First-principles data

## Ti4CN2 in I4/mmm, at the lattice parameters of Hf4CN2
DFT (PBEsol) results
density of states N(E) averaged over approximately EF ± 0.2 eV: 0.732 states/eV per atom

## Y2ZnSe4 in P3m1, under an applied pressure of 1.5 GPa
DFT (PBE) results
calculated minimum direct energy gap: 0.486 eV

## purple plague (AuAl2) in Fm-3m
r2SCAN meta-GGA results
atomic volume: 18.0 Å^3/atom
measured: volume = 18.00 Å³/atom (diffraction)

## indium monosulfide (InS), 2D slab
PBEsol+D3 results
remark: without LO-TO splitting
ω_max(Γ): 296 1/cm

## GeSi2O6 in C222, -0.5% equibiaxial strain in (001)
rigid-ion Morse (force field) results
atomic volume: 14.8 Å^3/atom

## FeCoPdCu in Pmmm, -3% equibiaxial strain in (001)
LAK results
density of states N(E) averaged over approximately EF ± 0.2 eV: 0.505 states/eV per atom
⟨vF⟩: 3.991 10⁵ m/s
spin polarization ratio near the Fermi energy: -60.03 %
maximum atom-resolved spin moment: 3.198 Bohr magnetons

## VMoCo2Si2 in P-4m2, under an applied pressure of 4.5 GPa
DFT (PBEsol) results
calculated E_gap: 0.00 eV

## GeSi11 in Pmm2, +3% uniaxial strain along [010]
DFT (PBEsol) results
unit cell dimension a: 3.855 Å
b-axis lattice constant: 11.95 Å
c: 5.387 Å
calculated density: 2.554 g/cm³
mean nearest-neighbour distance: 2.364 Å
shortest Ge–neighbor distance in the first coordination shell: 2.393 Å

## HfNb3Si4 in Pmmm
PET-MAD-S 1.6 (machine-learned potential) results
atomic volume: 16.2 Å^3/atom

## LiAsF6 in R-3
DFT (PBEsol) results
remark: without LO-TO splitting
ω_max(Γ): 665 1/cm
measured: highest zone-centre phonon = 712 cm⁻¹ (powder, infrared absorption)

## Gd2Ni3GeSi in P21/c
PBE+U results
magnetization M: 2.09 μB/atom

## Sn2OH2 in C2/m, +0.75% equibiaxial strain in (010)
DFT-LDA results
atomic volume: 15.1 Å^3/atom